Calculated properties

Ge3 Hf1 Sr1 Zn6 (#174), +1.6% biaxial strain parallel to (0001), zero out-of-plane strain; DFT-PBEsol; calculated band-gap energy 0.00 eV
W6Ir5Pt (Pmm2), at 10 GPa; PW91; density of states N(E) averaged over approximately E_F ± 0.4 eV 0.572 states/eV per atom
Cr2 Cu1 O10 Se2 (#12); PBE+U; V/N 15.6 A^3/atom
Au1 Sn2 (#225), lattice parameters set to AuGa2 values; DFT-PBEsol; density of states N(E) averaged over approximately E_F ± 0.2 eV 0.405 states/eV per atom
ordered Sn0.5Ge0.25Si0.25 (#115), at p = 4.5 GPa; hybrid DFT (HSE06); calculated band-gap energy 0.74 eV
ordered Sn0.25Ge0.75S (#6), lattice parameters set to SnGe3Se4 values; rev-vdW-DF2 (remark: doubtful); hole effective mass m_h* harmonically averaged over directions 0.752 m_e
C1 N3 Nb2 V2 (#8), [001] axis strained uniaxially by -1%; DFT-PBEsol; calculated band-gap energy 0.00 eV
high quartz (silicon dioxide); RPBE (remark: doubtful: it includes the strain energy of another functional's geometry); heat of formation -2.65 eV per atom; vs experimental value: SiO2 (α-quartz): formation enthalpy -910.7 kJ/mol (298 K, assessed for consistency with phase equilibria)
zinc-blende cuprous bromide; DFT (r2SCAN) (remark: without LO-TO splitting); highest-frequency Γ mode without LO–TO splitting 133 1/cm; vs experimental value: highest zone-centre phonon 135 cm⁻¹ (77 K, inelastic neutron scattering)
wurtzite ZnS (P63mc), +0.75% biaxial strain in the (10-10) plane; DFT-PBEsol; lowest optical phonon frequency at Γ (imaginary shown as negative) 70.10 1/cm; mean electronic dielectric constant ε_∞ 5.998; directionally averaged long-wavelength refractive index 2.449; vs experimental value: unstrained ZnS (zincblende, F-43m): electronic permittivity 5.14, refractive index 2.25 (at 10600 nm)
germanium(IV) nitride (#159); DFT-PBE; heat of formation 0.00 eV per atom; vs experimental value: Ge3N4 (phase not stated): formation enthalpy -61.9 kJ/mol, or -0.0917 eV/atom (298 K)
SnGeSi2O8 (P3), +1.6% biaxial strain in the (0001) plane; DFT (r2SCAN); V/N 18.3 A^3/atom
ordered AlTe0.5Se0.25S0.25, 2D form; DFT (LDA); E_vac − E_CBM 4.20 eV
Au3 O8 Sb3 Sr2 (#155); WC; density of states N(E) averaged over approximately E_F ± 0.4 eV 0.361 states/eV per atom
Au2 Ni1 Pt1 Si4 (#6); r2SCAN+rVV10; V/N 16.1 A^3/atom
K1 Mg1 Sb1 (#129), (001)-plane biaxial strain: -3%; rSCAN; energy relative to the unstrained structure 10.88 meV/atom; avg. in-plane stress (+ = tension) -1.884 GPa
ordered CdSe0.5Te0.5 (#156), (0001)-plane biaxial strain: -1.5%; DFT-PBE; V/N 32.4 A^3/atom
zirconium(IV) telluride (#205); DFT (LDA); energy relative to the Cmce phase 292.8 meV/atom
Pb1 Se2 Sr1 (#166); MACE-MPA-0 (machine-learned potential); heat of formation -1.31 eV per atom
niobium(IV) carbide (#160); DFT-PBEsol; crystallographic density D_x 6.329 g/cc; mean nearest-neighbor separation 2.067 Å; lattice parameter a 3.431 Å; unit-cell edge length c 56.69 Å; average distance from the Nb site to its 4 nearest neighbors 2.077 Å; vs experimental value: NbC (face-centred cubic, Fm-3m): density 7.82 g/cm³
ordered TiGa0.5Al0.5 (#123), (001)-plane biaxial strain: +0.75%; DFT (r2SCAN); density of states N(E) averaged over approximately E_F ± 0.2 eV 0.719 states/eV per atom; energy relative to the unstrained structure 0.843 meV/atom; avg. in-plane stress (+ = tension) 1.476 GPa
ZnSiN2 (P3m1), -0.8% uniaxial strain along [1-100]; PET-OMAD-S (machine-learned potential) (remark: without LO-TO splitting); highest-frequency Γ mode without LO–TO splitting 1004 1/cm
1T-tin(IV) selenide (#164), [11-20] axis strained uniaxially by +1%; PBE+D3(BJ); energy relative to the unstrained structure 0.687 meV/atom; σ (uniaxial, tension positive) 0.848 GPa
dihafnium sulfide (#194), at p = 8 GPa; DFT-PBE (remark: without LO-TO splitting); highest-frequency Γ mode without LO–TO splitting 342 1/cm